| Formula | Symmetry | System | Method | Remark | Result | lab value |
|---|---|---|---|---|---|---|
| ZnGeN2 | P21/c | - | SevenNet-0 (machine-learned potential) | - | mean atomic volume 12.3 Å^3/atom | ZnGeN2 (Pna21): volume 11.40 Å³/atom (diffraction) |
| As6SSe4Te4 | - | sheet | WC | doubtful | electron affinity 4.47 eV | - |
| CdPbTe2 | P3m1 | - | PET-OMAD-S (machine-learned potential) | without LO-TO splitting | highest-frequency Γ mode without LO–TO splitting 143 1/cm | - |
| NaO | P-62m | - | DFT (PBE) | - | directionally averaged hole effective mass (harmonic mean) 2.718 m_0 | - |
| Mo | Im-3m | - | DFT (PBEsol) | - | D(E) averaged from about 0.2 eV below to about 0.2 eV above E_F 0.619 states/eV per atom; average Fermi velocity 8.054 10⁵ m/s; VRH shear modulus G 128.6 GPa; Young's modulus E in the Hill approximation 334.4 GPa; C11 496.8 GPa; C12 170.4 GPa | shear modulus 125.6 GPa, Young's modulus 320 GPa (fiber), C11 460 GPa (bcc, single crystal, 298 K), C12 179 GPa (single crystal) |
| ZrTa2C3 | P2/m | - | r2SCAN meta-GGA | - | ΔE_f -0.87 eV per atom | - |
| CoAl3 | Pm-3m | - | DFT (PBE) | - | Poisson's ratio from the Hill-averaged bulk and shear moduli 0.296; polycrystalline P-wave velocity 6.936 km s⁻¹; aggregate shear-wave velocity V_S 3.736 km s⁻¹; Θ_D (elastic) 519.5 K | - |
| bismuth | Fm-3m | - | PET-OMAD-S (machine-learned potential) | - | mean atomic volume 30.1 Å^3/atom | Bi (R-3m): volume 35.39 Å³/atom (diffraction) |
| Co2CuGe2 | Pmma | +0.8% biaxial strain in the (100) plane | MACE-MPA-0 (machine-learned potential) | - | energy difference ΔE with respect to the unstrained lattice 1.556 meV/atom; average in-plane stress (tensile positive) 2.387 GPa | - |
| Li3Cl2Br | P-6m2 | - | DFT (PBE) | - | m_e* 0.47 m_0 | - |
| Au5PdSn2 | Pmm2 | - | DFT-LDA | - | calculated electronic band gap 0.00 eV | - |
| Ti3HfO8 | Cmmm | +0.5% biaxial strain in the (001) plane | HSE06 hybrid DFT | - | calculated electronic band gap 3.51 eV | - |
| Ga3N2P | P3m1 | +1.2% biaxial strain in the (0001) plane | r2SCAN meta-GGA | - | perpendicular strain ε_⊥ along the (0001) normal -0.528 % | - |
| Co10SmEu | Pmmm | - | PBE+U | - | mean atomic volume 14.2 Å^3/atom | - |
| alpha-bismuth ferrite | - | +1% uniaxial strain along [0001] | MACE-MPA-0 (machine-learned potential) | not the ground state | mean atomic volume 13.2 Å^3/atom | unstrained BiFeO3 (R3c): volume 12.40 Å³/atom (10 K, diffraction) |
| NbTaK2O6 | P4/mmm | - | RPBE | - | calculated smallest direct gap 1.843 eV | - |
| Ni2GeSi | P21 | - | DFT (PBE) | - | mean atomic volume 12.4 Å^3/atom | - |
| tetragonal lead titanate | P4mm | +2.4% biaxial strain in the (100) plane | DFT (PBE) | - | mean atomic volume 14.5 Å^3/atom | unstrained PbTiO3 (P4mm): volume 12.67 Å³/atom (158 K, diffraction) |
| SnGeSe2 | - | freestanding sheet, +1% biaxial strain in its plane | DFT (PBEsol) | - | m_e* 0.19 m_0 | - |
| olivine lithium iron phosphate | - | +1% uniaxial strain along [100] | DFT (PBEsol) | not the ground state | maximum local spin moment 3.584 μB; energy difference ΔE with respect to the unstrained lattice 0.234 meV/atom; uniaxial stress (+ tensile, − compressive) 1.068 GPa | unstrained LiFePO4 (Pnma): ordered moment 4.09 μB (for Fe) |
| NbTaN2 | Imm2 | +3% biaxial strain in the (001) plane, other dimensions held | PET-MAD-S 1.6 (machine-learned potential) | - | energy difference ΔE with respect to the unstrained lattice 44.33 meV/atom; average in-plane stress (tensile positive) 20.89 GPa | - |
| Al6N5As | P3m1 | - | PET-OMat-S (machine-learned potential) | - | C11 271.4 GPa; C12 95.82 GPa; C13 37.19 GPa; C33 114.4 GPa; C44 -277.9 GPa | - |
| AlGaScY2N5 | Cm | -0.75% uniaxial strain along [100] | DFT (PBEsol) | - | unit cell dimension a 10.33 Å; b-axis lattice constant 3.192 Å; lattice parameter c 7.947 Å; ρ 5.540 g/cm^3; mean distance to the closest neighbouring atom 2.106 Å; minimum first-shell distance around Ga 1.971 Å | - |
| AuGaTe2 | C2/m | - | PET-MAD-S 1.6 (machine-learned potential) | doubtful: it relaxed to a cell whose proportions differ from the given one's by over 8% | bulk elastic modulus 41 GPa | - |
| zinc-blende iron mononitride | F-43m | at 12 GPa | r2SCAN meta-GGA | doubtful | mean atomic volume 9.0 Å^3/atom | FeN (F-43m) at ambient pressure: volume 9.99 Å³/atom (diffraction) |
| AlB3N4 | Imm2 | at 1 GPa | rVV10 | - | calculated smallest direct gap 2.784 eV | - |
| GaCoCr2 | Fm-3m | - | DFT (PBE) | - | ΔE_f 0.15 eV per atom | - |
| AlIn3PAs3 | R3m | +0.75% biaxial strain in the (0001) plane | DFT-LDA | doubtful: the gap is so narrow that the bands may be inverted | directionally averaged hole effective mass (harmonic mean) 0.056 m_0 | - |
| CuPt-ordered InGaAs2 | R3m | - | DFT (PBE) | without LO-TO splitting | highest-frequency Γ mode without LO–TO splitting 240 1/cm | - |
| BiCuBr2I2 | P2/m | at 1.5 GPa | PET-OMAD-S+D3(BJ) (machine-learned potential) | - | mean atomic volume 27.6 Å^3/atom | - |
| FeAgSiO4 | Pnma | - | PBE+U | - | maximum local spin moment 4.300 μB | - |
| W3HfC2N2 | Pmm2 | - | PET-OMat-S (machine-learned potential) | - | mean atomic volume 11.0 Å^3/atom | - |